Calculated properties

HSE06 + spin-orbit coupling run on Al0.5625Ga0.4375As0.8125Sb0.1875/Al0.1875Ga0.8125As on GaAs(001) finished: conduction band step from Al0.5625Ga0.4375As0.8125Sb0.1875 to Al0.1875Ga0.8125As = -0.129 eV, valence band step from Al0.1875Ga0.8125As to Al0.5625Ga0.4375As0.8125Sb0.1875 = 0.102 eV, calculated bandgap of Al0.5625Ga0.4375As0.8125Sb0.1875 = 1.56 eV, calculated bandgap of Al0.1875Ga0.8125As = 1.53 eV
r2SCAN+rVV10 with HSE06 band edges run on tetragonal ThOS(001)/hexagonal MoSe2(0001) heterojunction finished: valence band step from MoSe2 to ThOS = -1.44 eV, conduction band step from MoSe2 to ThOS = -0.991 eV
r2SCAN+rVV10 run on hexagonal NbSe2(0001)/tetragonal ZnP2(001) stack finished: closest atomic contact across the interface = 2.46 angstrom, interfacial dipole shift = 1.25 eV
dielectric-dependent PBE0 run on amorphous Al0.7Y0.3O1.5 on GaN (remark: a learned potential made the glass) finished: calculated insulator bandgap Eg = 6.58 eV
r2SCAN+rVV10 run on cubic YMg(110)/cubic CoSi2(110) stack finished: work per unit area to separate the interface into two free surfaces = 3.85 J/m², closest atomic contact across the interface = 2.67 angstrom, ΔΦ (YMg relative to CoSi2) = -1.25 eV
HSE06 + spin-orbit coupling run on In0.125Ga0.875Sb–In0.1875Al0.3125Ga0.5As0.375Sb0.625 heterointerface on GaSb(001) finished: conduction band step from In0.125Ga0.875Sb to In0.1875Al0.3125Ga0.5As0.375Sb0.625 = -0.00670 eV, valence band step from In0.1875Al0.3125Ga0.5As0.375Sb0.625 to In0.125Ga0.875Sb = 0.323 eV, calculated bandgap of In0.125Ga0.875Sb = 0.453 eV, calculated bandgap of In0.1875Al0.3125Ga0.5As0.375Sb0.625 = 0.769 eV
r2SCAN+rVV10 with HSE06 band edges run on cubic ScF3(100)/cubic BaZrO3(100) heterojunction finished: valence band step from BaZrO3 to ScF3 = -2.21 eV, conduction band step from BaZrO3 to ScF3 = 1.90 eV
r2SCAN+rVV10 run on cubic LaB6(111)/orthorhombic Al4CO4(110) stack finished: closest atomic contact across the interface = 1.52 angstrom, interfacial dipole shift = -0.963 eV
HSE06 + spin-orbit coupling run on InSb–InAs0.1875Sb0.8125 heterointerface on InAs0.0625Sb0.9375(001) (remark: a layer has next to no gap) finished: conduction band step from InSb to InAs0.1875Sb0.8125 = -0.234 eV, valence band step from InAs0.1875Sb0.8125 to InSb = 0.0529 eV, calculated bandgap of InSb = 0.0915 eV, calculated bandgap of InAs0.1875Sb0.8125 = -0.0898 eV
r2SCAN with HSE06 band edges run on AlGaAs2(001) contacted by Y3Si5 (remark: this method failed a lab check: a barrier's change between two contacts on one III–V crystal; this method failed a lab check: a barrier's change between two nitrides or other such compounds on Si or Ge) finished: Ec − EF at the interface = 0.598 eV, EF − Ev at the interface = 1.14 eV
DFT-r2SCAN run on chalcopyrite-type zinc germanium diphosphide finished: incompressibility = 84 GPa; vs experimental value: bulk modulus = 79 GPa (energy-dispersive x-ray diffraction in a diamond anvil cell)
r2SCAN+rVV10 run on trigonal CaZn2As2(10-11)/hexagonal ZnO(10-10) stack finished: work per unit area to separate the interface into two free surfaces = 1.13 J/m², closest atomic contact across the interface = 2.00 angstrom, interfacial dipole shift = -0.442 eV
DFT-r2SCAN run on Mo3Sn on amorphous ZrO2 (remark: a learned potential made the glass) finished: metal work function after separation from the dielectric = 4.26 eV, W_sep (unrelaxed) = 1.07 J/m²
HSE06 + spin-orbit coupling run on GaAs0.875Sb0.125–In0.375Ga0.625As heterointerface on In0.3125Ga0.6875As(110) finished: conduction band step from GaAs0.875Sb0.125 to In0.375Ga0.625As = -0.122 eV, valence band step from In0.375Ga0.625As to GaAs0.875Sb0.125 = 0.129 eV, calculated bandgap of GaAs0.875Sb0.125 = 0.766 eV, calculated bandgap of In0.375Ga0.625As = 0.773 eV
r2SCAN+rVV10 run on Pm-3m YbPd(111) on P63/mmc Ru(0001) finished: work per unit area to separate the interface into two free surfaces = 3.34 J/m², closest atomic contact across the interface = 2.72 angstrom, ΔΦ (YbPd relative to Ru) = -1.28 eV
r2SCAN+rVV10 with HSE06 band edges run on P-4m2 AlInP2(100) [zincblende (110)] on I4/mmm Cs2HgO2(001), fit 3 finished: valence band step from Cs2HgO2 to AlInP2 = -1.17 eV, conduction band step from Cs2HgO2 to AlInP2 = -2.39 eV
r2SCAN+rVV10 run on fcc Al(110)/trigonal Ti2O(01-11) stack, lattice match 2 finished: work per unit area to separate the interface into two free surfaces = 2.38 J/m², closest atomic contact across the interface = 2.29 angstrom, ΔΦ (Al relative to Ti2O) = 0.716 eV
r2SCAN+rVV10 run on zirconium monoboride (ZrB) [R-3m, no. 166] finished: work of adhesion to Mg(0001) (r2SCAN+rVV10) = 2.67 J/m², interfacial energy γ with the magnesium (0001) surface calculated using r2SCAN+rVV10 = 0.02 J/m², ratio of work of adhesion to work of cohesion for the interface with Mg(0001) (DFT, r2SCAN+rVV10) = 1.882
r2SCAN+rVV10 run on P63/mmc V2AlC(0001) on I4/mmm Ba2SnO4(001) (remark: this method failed a lab check: work of separation) finished: work per unit area to separate the interface into two free surfaces = 1.74 J/m²
r2SCAN+rVV10 run on CsCl-type NdHg(100)/brownmillerite-type Ca2Al2O5(110) stack finished: closest atomic contact across the interface = 2.37 angstrom, interfacial dipole shift = 2.55 eV
r2SCAN+rVV10 run on monoclinic MoO2(100)/ferroelectric orthorhombic HfO2(210) stack, lattice match 2 finished: closest atomic contact across the interface = 2.01 angstrom, interfacial dipole shift = -0.0833 eV
r2SCAN+rVV10 run on P-4m2 Ga2AsP(100) [zincblende (110)] on F-43m GaAs(110) finished: work per unit area to separate the interface into two free surfaces = 1.87 J/m², closest atomic contact across the interface = 2.37 angstrom, interfacial dipole shift = 0.0512 eV
HSE06 + spin-orbit coupling run on AlN–Al0.125Ga0.875N heterointerface on Al0.5Ga0.5N(10−10) finished: conduction band step from AlN to Al0.125Ga0.875N = -1.06 eV, calculated bandgap of AlN = 5.47 eV, calculated bandgap of Al0.125Ga0.875N = 3.62 eV
r2SCAN+rVV10 with HSE06 band edges run on F-43m AlAs(110) on Fd-3m Co3O4(110) finished: valence band step from Co3O4 to AlAs = 1.43 eV, conduction band step from Co3O4 to AlAs = 0.207 eV
r2SCAN+rVV10 with HSE06 band edges run on TiO2(101) [I41/amd]/antifluorite Na2O(111) heterojunction finished: valence band step from Na2O to TiO2 = -1.73 eV, conduction band step from Na2O to TiO2 = -1.73 eV
r2SCAN+rVV10 with HSE06 band edges run on cubic AlP(110)/tetragonal CuInS2(110) heterojunction, lattice match 2 finished: valence band step from CuInS2 to AlP = -0.494 eV, conduction band step from CuInS2 to AlP = 0.583 eV
DFT-r2SCAN run on Ca2Pt3O8 [R-3m, no. 166] finished: mass per unit volume = 7.67 g/cm³, formation energy with respect to competing phases = -19 meV atom⁻¹, cohesive energy = 4.92 eV atom⁻¹
r2SCAN+rVV10 with HSE06 band edges run on tetragonal BaTe2(112)/InSe(0001) [P63/mmc] heterojunction finished: valence band step from InSe to BaTe2 = 1.31 eV, conduction band step from InSe to BaTe2 = 1.27 eV
HSE06 + spin-orbit coupling run on Si0.96875Sn0.03125–Si0.03125Ge0.96875 heterointerface on Si0.5Ge0.5(001) finished: conduction band step from Si0.96875Sn0.03125 to Si0.03125Ge0.96875 = 0.612 eV, valence band step from Si0.03125Ge0.96875 to Si0.96875Sn0.03125 = -0.717 eV, calculated bandgap of Si0.96875Sn0.03125 = 0.824 eV, calculated bandgap of Si0.03125Ge0.96875 = 0.719 eV
r2SCAN+rVV10 run on P63/mmc Mg(0001) on Fm-3m PtSn2(111) finished: work per unit area to separate the interface into two free surfaces = 1.15 J/m², closest atomic contact across the interface = 2.77 angstrom, ΔΦ (Mg relative to PtSn2) = -0.453 eV
r2SCAN+rVV10 with HSE06 band edges run on Fm-3m KI(110) on P2/c ZnWO4(010) finished: valence band step from ZnWO4 to KI = 1.31 eV, conduction band step from ZnWO4 to KI = 1.68 eV
r2SCAN+rVV10 run on cubic Si(110)/tetragonal SnO2(110) stack finished: work per unit area to separate the interface into two free surfaces = 2.59 J/m², closest atomic contact across the interface = 1.69 angstrom, interfacial dipole shift = -0.708 eV